First-principles data

(001)-oriented BaPd$_3$Ag$_2$ surface [Cmmm, No. 65]
functional: r2SCAN meta-GGA
surface energy: 1.10 J/m2

Cu$_{10}$Hg$_3$Zn$_2$Sn$_5$S$_{20}$ [C2, No. 5], Ag substituting for Cu
functional: the study of a defect (r2SCAN, against HSE06's band edges)
defect's formation energy in mid-gap, under the growth that favours it: 0.09 eV

ordered SnSe$_{0.25}$S$_{0.75}$ [Pm, No. 6]
functional: HSE06 hybrid DFT
calculated least direct gap: 1.44 eV
calculated band gap with spin-orbit coupling: 1.00 eV
measured: SnSe0.25S0.75 (alloy, orthorhombic, Pnma): smallest direct gap = 1.2 eV (film, UV-Vis transmission)

(001)-oriented Pd$_3$B surface [Pnma, No. 62]
functional: RPBE
work function: 4.70 eV

(001)-oriented TaNb$_2$B$_4$ surface [Immm, No. 71]
functional: r2SCAN meta-GGA
remark: on (001), with the saddle 0.81 eV below the gas
barrier to splitting gaseous H2O in r2SCAN: 0.00 eV

Ge2ON2 [Cmc21], (110) surface, atoms: as cut
functional: r2SCAN meta-GGA
semilocal ionisation energy: 6.90 eV
semilocal electron affinity: 3.49 eV

Mg$_6$GeO$_8$ [Fm-3m, No. 225]
functional: r2SCAN+rVV10
shear modulus: 116 GPa
Young's modulus: 278 GPa

dihafnium nitride [P4$_2$/mnm, No. 136], single indium impurity atom
functional: r2SCAN meta-GGA
heat of solution of In: 3.23 eV
heat of solution of In at saturation: 3.83 eV
change of volume by one atom of In: 2.9 Å³

Zn2GeSiSb4 [I-4]
functional: HSE06 hybrid DFT
calculated band gap: 0.71 eV

(011)-oriented La$_3$Pt$_4$Zn$_4$ surface [Immm, No. 71]
functional: r2SCAN meta-GGA
surface energy: 0.98 J/m2

(10-13)-oriented molybdenum mononitride surface [P6$_3$/mmc, No. 194]
functional: r2SCAN meta-GGA
work function: 3.92 eV
measured: MoN (phase not stated): work function = 5.33 eV (capacitor top electrode material)

LaOS [Cmce]
functional: HSE06 hybrid DFT
volume: 19.4 Å³/atom
measured: volume = 19.43 Å³/atom (diffraction)

Sc$_9$Al$_3$O$_2$ [P-3m1, No. 164]
functional: DFT (PBEsol)
net moment: 0.00 μB/atom

ZnAlON [Pca2$_1$, No. 29]
functional: r2SCAN meta-GGA
energy of formation: -1.69 eV/atom

In$_8$Mo(PF$_6$)$_7$F$_6$ [P-1, No. 2]
functional: r2SCAN meta-GGA
remark: the magnetic order is undecided
largest atomic moment: 0.51 μB
magnetisation: 0.01 T
lead of parallel spins over the best other order: 0.0 meV per magnetic atom

NaScSe$_2$ [R-3m, No. 166]
functional: r2SCAN+rVV10
energy of formation: -1.85 eV/atom